Computed values

## Mg2Cd5Sb2Te4 (C2/c)
r2SCAN+rVV10 results
energy of formation: -0.48 eV/atom

## layered LiCoO2
DFT-r2SCAN results
energy of formation: -1.75 eV/atom
lab value: formation enthalpy -679.6 kJ/mol (powder, 300 K)

## SbOF3 (P21/m)
r2SCAN+rVV10 results
energy of formation: -2.17 eV/atom

## Sc3WRu4 (Im-3m)
DFT-r2SCAN results
energy of formation: -0.52 eV/atom

## Fe2GaTe (P63/mmc)
DFT-PBEsol results
energy of formation: -0.06 eV/atom

## Mg2N (P63mc)
r2SCAN+rVV10 results
energy of formation: -0.64 eV/atom

## Pd4Be3Si (Fd-3m)
DFT-r2SCAN results
energy of formation: -0.51 eV/atom

## Ra5Hg3Sb (I4/mmm)
r2SCAN+D4 results
energy of formation: -0.61 eV/atom